Computed values

Ti2InN MAX phase | r2SCAN+rVV10, at 300 K with vibrations | equilibrium volume at 300 K (r2SCAN + phonons) 14.32 Å^3/atom
BiSc3(BO3)4 (R32), (10-10) surface | r²SCAN | surface energy 1.20 J/m²
Ce-Rh-Al compound CeRhAl (Pnma, #62) | r²SCAN (remark: the magnetic order is undecided) | magnetization M 0.23 μB/atom
vacancy-ordered double perovskite cesium zirconium chloride | QSGW with the vertex | QP energy gap at the vertex-corrected QSGW level 6.87 eV | vertex-corrected QSGW direct band gap 6.89 eV [measured: Cs2ZrCl6 (Fm-3m): optical gap 4.77 eV (nanostructure, UV-visible absorption onset)]
Fe-Co-Ga compound Fe5CoGa2 (Pbam, #55) | r²SCAN | incompressibility 163 GPa
Rb-Pt-Sn compound RbPtSn2 (Cmcm, #63), (010) slab | r2SCAN+rVV10 | surface energy 0.40 J/m²
hafnium titanium nitride HfTi5N6 (C2/m, #12) | r²SCAN | V/N 9.9 Å^3/atom
GaSb(BO3)2 (C2) | HSE06 | V/N 13.9 Å^3/atom
BeCdGe2P4 (I-4, #82) | HSE06 | calculated electronic band gap 1.74 eV
thallium(III) fluoride (Pnma, #62) | r²SCAN | optical dielectric constant calculated with r2SCAN 3.46
Hg-Tl compound Hg7Tl2 (P-31m, #162) | r2SCAN+rVV10 | V/N 26.0 Å^3/atom
Mg56TiSi7N48 (F222, #22) | r²SCAN | formation energy from the elements -0.97 eV atom⁻¹